Q: What does r2SCAN give for Ca$_{2}$Rh$_{3}$Pt$_{2}$B$_{4}$ [Fmmm] (on the lattice of Ca2Rh3Co2B4)?
A: The electronic DOS in a window of about ±0.4 eV centered on the Fermi energy is 0.237 states/eV per atom.

Q: What does LDA give for Cs$_{2}$CaICl$_{3}$ [Immm]?
A: The atomic volume is 37.5 Å³/atom.

Q: What does SevenNet-0 (machine-learned potential) give for CaZnGa$_{2}$ [Cmcm]?
A: The atomic volume is 19.8 Å³/atom.

Q: What does PBEsol give for Hf2InGa [Amm2] (remark: without LO-TO splitting)?
A: The highest phonon wavenumber at q = 0 (without LO–TO splitting) is 225 cm⁻¹.

Q: What does HSE06 give for Ag$_{2}$Zn$_{2}$AlGaTe$_{6}$ [P1]?
A: The calculated VBM–CBM gap is 1.13 eV.

Task: estimate the evGW0@PBEsol result for c-boron monophosphide (-3.6% biaxial strain in the (111) plane).
Answer: calculated minimum direct band gap 3.780 eV
Experiment gives BP (F-43m) a smallest direct gap of 4.25 eV (film, photo- and electroreflectance).

Task: estimate the PET-MAD-S 1.6 (machine-learned potential) result for Ba$_{3}$Mg$_{2}$Cu$_{2}$P$_{4}$ [P$\bar{3}$m1].
Answer: heat of formation -1.01 eV per atom

Q: What does r2SCAN+D3(BJ) give for Ti$_{3}$SSe$_{3}$Te$_{2}$ [P3m1]?
A: The atomic volume is 23.2 Å³/atom.